Simulation summary

crystal & symmetry & system & functional & atomic volume [Å³/atom] & observed \\
\hline
SnPb$_{3}$S$_{3}$Se & Pmmm & - & PET-OMAD-S (machine-learned potential) & 25.9 & - \\
FePdCu$_{2}$ & P4mm & -2% uniaxial deformation along [100] & EAM (force field) & 12.7 & - \\
InGa$_{2}$BAs$_{4}$ & R3m & (0001) in-plane biaxial strain of -0.8% & HSE06 & 21.6 & - \\
Nb$_{3}$Fe & Fm$\bar{3}$m & - & MACE-MPA-0 (machine-learned potential) & 16.2 & - \\
KSrBi & F$\bar{4}$3m & - & PBEsol & 43.6 & - \\
Mg2Zn2Se3Te & Cm & - & PBEsol+D3 & 25.6 & - \\
Pb2Hg4Se3S3 & P1 & - & PET-OMAD-S (machine-learned potential) & 29.0 & - \\
wolframite indium orthotantalate & - & - & PBEsol & 12.1 & volume = 11.98 Å³/atom (diffraction) \\
LaRhGa5 & P4/mmm & - & MS1 & 19.2 & - \\
Ti$_{3}$N$_{2}$ & R$\bar{3}$c & - & HSE12 & 10.9 & - \\
PtAg$_{3}$ & Pm$\bar{3}$m & (111) in-plane biaxial strain of +2% & r2SCAN+SOC & 16.9 & - \\
BaRh2GeAs & Fmm2 & - & PET-OMAD-S (machine-learned potential) & 20.8 & - \\
MgHgO2 & R-3m & +2% uniaxial strain along [1-100] & HSE06 & 13.7 & - \\
Ga$_{2}$Al$_{3}$As$_{5}$ & R3m & - & SG4 & 22.7 & - \\
TiNiGa & P$\bar{6}$2m & (10$\bar{1}$0) in-plane biaxial strain of +0.5% & MACE-MPA-0 (machine-learned potential) & 14.0 & unstrained TiNiGa (P-62m): volume = 14.08 Å³/atom (diffraction) \\
barium metavanadate & Pbam & - & r²SCAN & 13.1 & - \\